DFT results

RuTiMn₂O₆ (space group R3̄) by r2SCAN+U (remark: the magnetic order is undecided) -> total magnetic moment per atom 0.0 Bohr magnetons per atom
ordered Ga₀.₅Al₁.₅Te₃ (space group P1) by r2SCAN meta-GGA -> formation energy from the elements -0.5 eV atom⁻¹
smithsonite (ZnCO3) (space group R-3c) by r2SCAN meta-GGA -> G-modulus 58 GPa, Young's modulus (Y) 152 GPa
Mo₄AlLiO₈ (space group F4̄3m) by r2SCAN+U -> formation energy from the elements -2.0 eV atom⁻¹
RbKSrWO5 (space group C2/m) by r2SCAN meta-GGA -> density ρ 5.29 g/cc, decomposition energy (negative if stable) 41 meV/atom, cohesive energy Ec 5.31 eV atom⁻¹
KAs (space group P212121) by r2SCAN meta-GGA -> cell volume per atom 31 Å³/atom; vs lab value: volume 34.11 Å³/atom (diffraction)
WTeSe (space group Cm) by r2SCAN+rVV10 -> total magnetic moment per atom 0.0 Bohr magnetons per atom
BiPb₃Ba₄O₁₂ (space group P2/m) by r2SCAN meta-GGA -> density ρ 8.17 g/cc, decomposition energy (negative if stable) -2 meV/atom, cohesive energy Ec 4.60 eV atom⁻¹, Fermi-level density of states 0.05 per eV per atom; vs lab value: BaPb0.75Bi0.25O3 (alloy, I4/mcm): density 8.24 g/cm³
In₂TeSe₂ (space group I4₁md) by r2SCAN+rVV10 -> formation energy from the elements -0.6 eV atom⁻¹
FeCoAgBa₃O₈ (space group P3m1) by r2SCAN+U -> cell volume per atom 16 Å³/atom
ScAlCO (space group P63mc) by r2SCAN meta-GGA -> density ρ 3.58 g/cc, decomposition energy (negative if stable) -36 meV/atom, cohesive energy Ec 6.45 eV atom⁻¹
Pb₂TeO₂F₄ (space group C2/m) by r2SCAN+rVV10 -> formation energy from the elements -2.0 eV atom⁻¹
Cd₂YCsSe₄ (space group P3m1) by r2SCAN meta-GGA -> total magnetic moment per atom 0.0 Bohr magnetons per atom
SrBeP4O12 (space group C2) by HSE06 hybrid DFT -> formation energy from the elements -2.5 eV atom⁻¹
BeNaP (space group P6̄m2) by DD-r2SCANH -> difference between the lowest direct and fundamental band gaps (E_dir − Eg) in DD-r2SCANH 1.09 eV
In₄Pt₅Sc₂ (space group P3m1) by r2SCAN meta-GGA -> formation energy from the elements -0.9 eV atom⁻¹